Computed values

[HSE06 hybrid DFT] K2CrReO6 in Fm-3m: volume = 11.6 Å³/atom
[DFT (PBE)] vanadium boride VB in Fm-3m: volume = 9.8 Å³/atom; vs experimental value: VB (Cmcm): volume = 9.43 Å³/atom (diffraction)
[DFT (PBE)] Sc2BC2 in I4/mmm: volume = 11.9 Å³/atom
[DFT (PBE)] Ba2Pt in Pnnm: volume = 43.9 Å³/atom
[r2SCAN meta-GGA] Ni2Be3Al intermetallic in P6/mmm: volume = 10.1 Å³/atom
[r2SCAN meta-GGA] sodium chromium oxide NaCr2O4 in Fd-3m: volume = 10.9 Å³/atom
[r2SCAN meta-GGA] beta-AgBiSe2: volume = 24.9 Å³/atom; vs experimental value: volume = 24.77 Å³/atom (diffraction)
[r2SCAN+rVV10] Cs2BaS2 in R-3m: volume = 39.8 Å³/atom
[r2SCAN meta-GGA] scandium rhodium copper boride Sc2Rh5CuB2 in I4/mmm: volume = 13.5 Å³/atom
[r2SCAN meta-GGA] AgSi2P3 in Cc: volume = 19.4 Å³/atom
[r2SCAN+D4] OH2SeCl2 in P1: volume = 18.0 Å³/atom
[r2SCAN meta-GGA] ytterbium gold arsenide YbAuAs in P63mc, spin-restricted: volume = 21.6 Å³/atom
[DFT (PBE)] potassium copper zirconium telluride KCuZrTe3 in Cmcm: volume = 30.4 Å³/atom
[r2SCAN+D4] α-HfNBr: volume = 21.4 Å³/atom; vs experimental value: volume = 21.12 Å³/atom (diffraction)
[r2SCAN meta-GGA] strontium lanthanum nitride SrLaN2 in C2/m: volume = 19.9 Å³/atom
[r2SCAN+U] sodium iron oxide NaFe2O3 in P21/m: volume = 10.6 Å³/atom; vs experimental value: NaFe2O3 (P-3m1): volume = 10.42 Å³/atom (diffraction)